DFT results

When PbCO3 (R3m) is calculated with HSE06, the calculated Eg is 4.9 eV. When PbCO3 (Pnma) is measured, the band gap is 4.4 eV.

We ran r2SCAN on P1 Re1 Ru1 V1 (I-4) and found that its heat of formation is -0.5 eV per atom.

When beta-lead(II) oxide is calculated with HSE06, the calculated Eg (direct) is 3.10 eV. In experiments on PbO (P4/nmm), the smallest direct gap is 2.84 eV (300 K, optical absorption).

When Rh1 Sn1 Ta1 (P-62c) is calculated with r2SCAN, the D_calc is 12.73 g/cm³, the energy relative to the most stable decomposition products is 251 meV per atom, the crystal binding energy relative to isolated atoms is 5.82 eV per atom and the density of states at the Fermi energy is 0.56 per eV per atom.